Q: What does r2SCAN+rVV10 give for LiCuSiS3 (Cc)?
A: The modulus of rigidity (G) is 28 GPa and the Young's modulus is 72 GPa.

Task: estimate the r2SCAN meta-GGA result for BaMgCdTe3 (Cmcm).
Answer: density ρ 5.53 g/cc, E_hull (compound itself excluded from the hull) 81 meV/atom and cohesive energy 3.11 eV atom⁻¹

Task: estimate the r2SCAN+rVV10 result for orthorhombic inverse perovskite Sr3SiO.
Answer: modulus of rigidity (G) 37 GPa and Young's modulus 90 GPa

Task: estimate the DFT (PBEsol) result for La5AlS4 (I4/m).
Answer: incompressibility 75 GPa

Task: estimate the r2SCAN meta-GGA result for PtSn4 (Ccce).
Answer: modulus of rigidity (G) 36 GPa and Young's modulus 92 GPa

Q: What does r2SCAN meta-GGA give for Ti9C2O4 (P-3c1)?
A: The density ρ is 5.06 g/cc, the E_hull (compound itself excluded from the hull) is 66 meV/atom, the cohesive energy is 6.39 eV atom⁻¹ and the electronic DOS g(E_F) is 0.45 per eV per atom.

Task: estimate the r2SCAN+rVV10 result for ordered Mg0.5Cd0.25Zn0.25Te (P-42m).
Answer: cell volume per atom 32.3 Å3/atom

Q: What does r2SCAN meta-GGA give for the (001) surface of HfAs2O7 (P21)?
A: The surface formation energy is 0.75 J m-2.

Task: estimate the HSE06 hybrid DFT result for Sn5O6 (P21/c).
Answer: calculated E_g 2.12 eV

Task: estimate the HSE06 hybrid DFT result for LiPbF3 (Pnma).
Answer: magnetic moment 0.00 μB per atom

Q: What does r2SCAN+rVV10 give for ordered Hg0.5Cd0.5Sn0.5Ge0.5As2 (I-4)?
A: The magnetic moment is 0.00 μB per atom.

Q: What does the study of doping limits (r2SCAN+rVV10, against HSE06's band edges) give for TaNCl2 (P63/m)?
A: The upper limit of the Fermi level under n-type doping, measured down from the CBM is -0.03 eV.

Task: estimate the r2SCAN meta-GGA result for the (010) surface of CoAlGeO5 (Cc) (spin-paired calculation).
Answer: electron work function 5.75 eV

Task: estimate the r2SCAN meta-GGA result for Mg7Zn4RuF24 (Pmmm).
Answer: incompressibility 111 GPa

Task: estimate the r2SCAN meta-GGA result for KNaRh2Sn5 (I4/mcm).
Answer: cell volume per atom 25.8 Å3/atom

Task: estimate the r2SCAN meta-GGA result for the (10-11) surface of CaRh3Ga2 (P6/mmm).
Answer: surface formation energy 1.68 J m-2

Task: estimate the DFT (PBEsol) result for beta-Nb2N (P-31m).
Answer: incompressibility 277 GPa

Task: estimate the r2SCAN+rVV10 result for Cu2S (P21).
Answer: cell volume per atom 14.4 Å3/atom
Measurements on Cu2S (P43212) find a volume of 15.02 Å³/atom (diffraction).

Q: What does HSE06 hybrid DFT give for Ba4CaZnSe2O12 (R-3m)?
A: The cell volume per atom is 13.2 Å3/atom.

Task: estimate the r2SCAN+U result for Zn4Mn3Fe4O16 (Cm).
Answer: ΔH_f -1.73 eV atom⁻¹

Task: estimate the r2SCAN meta-GGA result for the (112) surface of ZrPt5Si (P4/mmm).
Answer: electron work function 5.21 eV

Task: estimate the r2SCAN+rVV10 result for Sr2Pd2In (C2/c).
Answer: density ρ 6.62 g/cc, E_hull (compound itself excluded from the hull) -38 meV/atom, cohesive energy 3.78 eV atom⁻¹ and electronic DOS g(E_F) 0.30 per eV per atom

Q: What does r2SCAN+U give for KSr7Cu4(AsO4)7(SO4) (Pm)?
A: The ΔH_f is -2.08 eV atom⁻¹.

Q: What does r2SCAN meta-GGA give for the (11-1) surface of (NH4)3NaSn4F12 (P1)?
A: The surface formation energy is 0.13 J m-2.